Crystal, Space group, Theory, Volume per atom [Å³ per atom], experiment
tungsten hemiboride, I4/mcm, r²SCAN, 12.3, volume = 12.26 Å³/atom (diffraction)
Sn₈Ge₄PbSi₃, Pm, r²SCAN, 29.2, -
Pd₂FePt₃Co₂Ni₂, I4mm, PBEsol, 12.9, -
Na2BaSiSe4, I-42m, r²SCAN, 28.1, -
PtPd2Ge4, R-3m, PET-MAD-S 1.6 (machine-learned potential), 17.5, -
MgGeAsP, I2₁2₁2₁, PET-OMAD-S (machine-learned potential), 23.2, -
Pd₂NiTe₆, P-31m, PET-OMat-S (machine-learned potential), 24.6, -
BaNiGe₂, R-3m, PET-OMat-S (machine-learned potential), 22.6, -
Cs₂H₄AsPO₈, C2, HSE06, 15.7, -
Ge₅As, C2/m, PBEsol, 19.1, -
Pd₃PtP₂Te₆, P-3m1, PBEsol, 22.2, -
Ta₅Nb₄Ru, P4/mmm, PBEsol, 17.1, -